We ran DFT-r2SCAN on a 2D sheet of titanium zirconium sulfide (TiZr₂S₆) (uniaxially strained in-plane by +1.2%, normal to a shortest lattice vector) and found that its ionization energy is 6.50 eV.
In experiments on CuSe (P63/mmc), the formation enthalpy is -39.6 kJ/mol, or -0.205 eV per atom (at 298 K, by calorimetry). We ran DFT-PBEsol on CuSe (copper(II) selenide) in P6₃mc and found that its formation energy from the elements is -0.09 eV/atom.
We ran DFT-PBE on hafnium niobium molybdenum nitride (HfNb₂MoN₄) in Cm (-1.5% [001] uniaxial strain) and found that its a is 12.31 Å, its unit cell dimension b is 3.002 Å, its c-axis length is 5.090 Å, its ρ is 10.02 g/cm³, its average nearest-neighbor distance is 2.182 Å and its d_min(Mo–first shell) is 2.160 Å.
We ran WC on IrPtSi2 in Pmn21 (remark: doubtful: it includes the strain energy of another functional's geometry) and found that its formation energy from the elements is -0.75 eV/atom.
When SnGeSi₆ in Pm (+1.5% [010] uniaxial strain) is calculated with GW (G₀W₀@PBE) (remark: doubtful: the step to a band edge, which was taken from another method's bands, may not hold here), the computed bandgap energy is 0.62 eV.
When tin copper oxide (SnCuO₂) in P4mm is calculated with DFT (LDA) (remark: without LO-TO splitting), the highest-frequency Γ mode without LO–TO splitting is 578 cm-1.
We ran DFT-PBE on CuAu-ordered GaAlAs₂ and found that its cell volume per atom is 23.8 Å³/atom.
We ran DFT-PBEsol on TlAlF4 in I4/mcm (+1.5% biaxial strain in the (110) plane) and found that its strain component in the direction normal to (110) is -0.222 %.